Simulation summary

C$_3$H$_3$BrN$_2$O$_3$ (space group P2$_1$/m); HSE06+D3; calculated electronic band gap: 4.3 eV
palladium diselenide (PdSe$_2$) (space group Pnnm); rVV10; calculated electronic band gap: 0.0 eV; vs expt.: PdSe2 (layered pentagonal, Pbca): band gap = 0.49 eV (300 K, photoconductor spectral response)
Al1 Co4 Ge1 Mn2 (space group P4/mmm); PBEsol+SOC; calculated electronic band gap: 0.0 eV
CuCrO2 (space group P63/mmc), spins parallel; DD-PBE0; calculated electronic band gap: 2.5 eV; vs expt.: CuCrO2 (R-3m): band gap = 3.2 eV